In5N4As (I-4m2, No. 119) | HSE06 | theoretical bandgap 0.0 eV
lutetium zirconium fluoride (LuZrF6) (Fm-3m, No. 225) | LDA | density of states N(E) averaged over approximately EF ± 0.2 eV 0.787 states/eV per atom
ordered HfPtZn0.5Hg0.5 (C2/m, No. 12), -0.8% equibiaxial strain in (001) | PBEsol | theoretical bandgap 0.0 eV
titanium cobalt silicide (TiCo2Si) (Fm-3m, No. 225) | BLYP | frequency of the lowest Γ-point optical mode (negative values denote imaginary frequencies) 202.5 cm-1
MnIr3 intermetallic (P4/mmm, No. 123), +2.25% equibiaxial strain in (110) | WC (remark: not the ground state) | density of states N(E) averaged over approximately EF ± 0.4 eV 1.037 states/eV per atom | largest local spin magnetic moment μ_spin 2.534 Bohr magnetons
AuNO2F6 (P2/m, No. 10), P = 0.5 GPa | r²SCAN+D3(BJ) | frequency of the lowest Γ-point optical mode (negative values denote imaginary frequencies) 47.46 cm-1
B2 RuAl, uniaxial [111] strain of -3% | vdW-DF-cx | mean atomic volume 13 Å³/atom [lab value: unstrained RuAl (Pm-3m): volume = 13.39 Å³/atom (diffraction)]
Hf4NbMo intermetallic (Cmmm, No. 65) | PBEsol | B0 132 GPa
ordered InAs0.25P0.75 (Pm-3m, No. 221), +2% [110] uniaxial strain, lateral dimensions fixed | LDA (VWN) | density of states N(E) averaged over approximately EF ± 0.2 eV 0.597 states/eV per atom
Ca2Y2AgAuTe6 (Amm2, No. 38), -2% equibiaxial strain in (001) | PET-OMat-S+D3(BJ) (machine-learned potential) | mean atomic volume 27 Å³/atom
NbMo3 intermetallic (P4/mmm, No. 123) | PET-OMAD-S (machine-learned potential) | elastic constant C44 63.93 GPa | Poisson's ratio (Hill) 0.342 | longitudinal wave velocity of the polycrystalline aggregate 5.822 km/s | transverse acoustic velocity vT in polycrystalline form 2.852 km/s | elastic-constant Debye temperature TD 379.9 K
MgSeO4 (I-4, No. 82) | HSE06 | a 5.432 angstrom | lattice constant c 7.835 angstrom | ρ_calc 2.402 g cm⁻³ | average nearest-neighbor distance ⟨dNN⟩ 1.679 angstrom
Si2CSn (Fmm2, No. 42), +1.5% equibiaxial strain in (010) | PBEsol | strain energy Es 5.022 meV atom⁻¹ | average in-plane stress (tensile positive) 2.948 GPa
ordered Ga0.75Al0.25P0.5Sb0.5 (P3m1, No. 156), at the lattice parameters of Ga3AlAs2Sb2 | SevenNet-0 (machine-learned potential) | frequency of the lowest Γ-point optical mode (negative values denote imaginary frequencies) 39.21 cm-1
CaB2HfO6 (R-3c, No. 167) | r2SCAN | E_form -3.2 eV atom⁻¹
hafnium tungsten aluminum nitride (HfW2AlN4) (P3m1, No. 156), at the lattice parameters of NbW2AlN4 | r2SCAN | density of states N(E) averaged over approximately EF ± 0.2 eV 0.541 states/eV per atom
Mg2Sc2Si2O (I4/mmm, No. 139) | HSE06 | theoretical bandgap 0.0 eV
barium calcium magnesium telluride (BaCaMgTe3) (Cmcm, No. 63) | r2SCAN | electron effective mass m* 0.43 m_e
eta-Ti3N2 (R-3m, No. 166) | MS-PBEl | density of states N(E) averaged over approximately EF ± 0.2 eV 0.381 states/eV per atom
MgBeGe2As4 (I-4, No. 82), at the lattice parameters of MgBeGe2P4 | HSE06 | theoretical bandgap 1.5 eV
tungsten oxide (WO3) (P-421m, No. 113), +1.5% equibiaxial strain in (001) | MACE-MPA-0 (machine-learned potential) (remark: doubtful) | frequency of the lowest Γ-point optical mode (negative values denote imaginary frequencies) 39.06 cm-1
hafnium tungsten niobium carbide (HfWNb2C4) (Pmmm, No. 47) | PET-OMat-S (machine-learned potential) | frequency of the lowest Γ-point optical mode (negative values denote imaginary frequencies) 81.88 cm-1
yttrium scandium indium nitride (YSc2InN4) (Pmmm, No. 47), +2.25% equibiaxial strain in (010) | WC | theoretical bandgap 0.5 eV
AgInGa4S4Se4 (P-42m, No. 111) | HSE06 | a 5.388 angstrom | lattice constant c 11.82 angstrom | ρ_calc 4.574 g cm⁻³ | average nearest-neighbor distance ⟨dNN⟩ 2.401 angstrom | average distance from S to its 3 nearest neighbors 2.411 angstrom